Calculated properties

AgCu5 in P4/mmm (at 10 GPa) was studied in PET-MAD-S 1.6 (machine-learned potential), where its volume equals 12 Å³/atom.
Within DFT-HSE06, CaAg2SiSTe3 in Cm is found to have a volume of 30 Å³/atom.
Nb₂GaC MAX phase (-0.75% (0001) biaxial strain) was studied in MACE-MPA-0 (machine-learned potential), where its volume equals 15 Å³/atom.
Al₂Ga₂SbAs₃ in Pmm2 (-0.75% (001) biaxial strain) was studied in r2SCAN-L, where its volume equals 24 Å³/atom.
Within TM, Pd₃Si₂ in R3̄m is found to have a volume of 14 Å³/atom.
Zr4Al in I4/m was studied in DFT-PBEsol, where its volume equals 21 Å³/atom.
Within BLYP, PtCu₂Ga in P4/mmm is found to have a volume of 15 Å³/atom.
CsAlTe2 in C2 was studied in SOGGA, where its volume equals 45 Å³/atom.
Within DFT-PBEsol, LiLaAg₂ in R3̄m is found to have a volume of 22 Å³/atom.
Within PET-MAD-S 1.6 (machine-learned potential), VP₂ in C2/m (uniaxially strained by +0.8% along [001]) is found to have a volume of 14 Å³/atom.
InLaPt₄ in F4̄3m was studied in r2SCAN+SOC, where its volume equals 19 Å³/atom.
Within DFT (LDA), Ag2LaCu in F-43m is found to have a volume of 20 Å³/atom.
Within SCAN, RuB in P6̄m2 (-1% (101̄0) biaxial strain) is found to have a volume of 10 Å³/atom.
Within DFT-r2SCAN, B₅P₃AsSb in R3m is found to have a volume of 13 Å³/atom.
Al4BAs3Sb2 in R3m was studied in SG4, where its volume equals 23 Å³/atom.
Within DFT-PBEsol, YCu in Pm3̄m is found to have a volume of 20 Å³/atom.
CsKPbF₆ in P3m1 (-2% (0001) biaxial strain) was studied in DFT-r2SCAN, where its volume equals 18 Å³/atom.
Within PET-MAD-S 1.6+D3(BJ) (machine-learned potential), MoBr₆ in P3̄1m (4.5 GPa) is found to have a volume of 25 Å³/atom.
CaCu2GaSi in I4mm was studied in rMS-RPBEl, where its volume equals 17 Å³/atom.
Within DFT-PBEsol, Sc2InN3 in P-3m1 (at 2 GPa) is found to have a volume of 11 Å³/atom.
wurtzite InSb (-1.5% (0001) biaxial strain) was studied in DFT-HSE06, where its volume equals 34 Å³/atom. Measurements on unstrained InSb (F-43m) find a volume of 33.98 Å³/atom (diffraction).
Cr₂Mn in Cmcm (+0.8% (010) biaxial strain) was studied in DFT-r2SCAN, where its volume equals 11 Å³/atom.
YNi₂SiP in Fmm2 was studied in DFT-HSE06, where its volume equals 14 Å³/atom.
Within DFT (LDA), Ti₂ZnGe in I4/mmm is found to have a volume of 14 Å³/atom.
Within DFT (LDA), MgPb₅SSe₅ in P2/m is found to have a volume of 26 Å³/atom.
Within MACE-MPA-0 (machine-learned potential), Ti₃ZnGa₃Ge₂ in P6̄2m is found to have a volume of 16 Å³/atom.
Within DFT-PBEsol, Sc₆CoPtCu₄ in C2/m is found to have a volume of 16 Å³/atom.
Within DFT-PBEsol, Mn₂BiS in C2/m is found to have a volume of 17 Å³/atom.
zircon ScVO₄ (2 GPa) was studied in MACE-MPA-0 (machine-learned potential), where its volume equals 12 Å³/atom. As measured, ScVO4 (I41/amd) at ambient pressure has a volume of 11.79 Å³/atom (296 K, diffraction).
Within optB86b-vdW, ZrWSe₂Te₂ in P2/m is found to have a volume of 25 Å³/atom.
Within DFT-HSE06, C40 CrSi₂ in P6₂22 (uniaxially strained by +4.5% along [112̄0]) is found to have a volume of 12 Å³/atom. Experimentally, unstrained CrSi2 (P6422) has a volume of 12.02 Å³/atom (diffraction).
CdPtSn in F4̄3m was studied in WC, where its volume equals 22 Å³/atom.